Calculated properties

crystal	space group	system	theory	remark	result	experimental value
BiSbSe3	R3m	sheet, 2 layers	LDA	doubtful	ionization potential (IP) 5.61 eV	-
ScAlO3	R3c	-	LDA	-	volume 9.4 Å^3/atom	ScAlO3 (Pnma): volume = 9.30 Å³/atom (283 K, diffraction)
ilmenite-type MgGeO3	R-3	(11-20) surface, 4.9 Å film	HSE06@PBE	-	conduction band minimum below the vacuum level 3.68 eV	-
rhombohedral TaCu	R-3m	-	PBE	-	electronic density of states near the Fermi level (within about 0.2 eV) 0.765 states/eV per atom; average Fermi velocity 5.203 10⁵ m/s	-
cubic ordered CuBr0.75Cl0.25	P-43m	-	GFN1-xTB (tight binding)	-	volume 23.5 Å^3/atom	-
rhombohedral ordered Sn0.125Si0.375Ge0.5	R3m	arsenic substitutional on germanium (site 2 of 4), 25% As	LDA	-	cell length a 4.064 Å; cell length c 38.20 Å; average bond length at the dopant site (4 nearest neighbors) 2.471 Å; ΔV_atom/V_atom 1.345 %	-
hexagonal WSiC2	P6_3mc	nitrogen substitutional on carbon (4-fold site), 1 in 16	r2SCAN	doubtful: it includes the strain energy of another functional's geometry	substitution energy E_sub -1.48 eV	-
trigonal PtTe2	P-3m1	neutral vacant platinum site, 27-atom cell, Te-rich	PBEsol	doubtful	formation energy 0.67 eV	-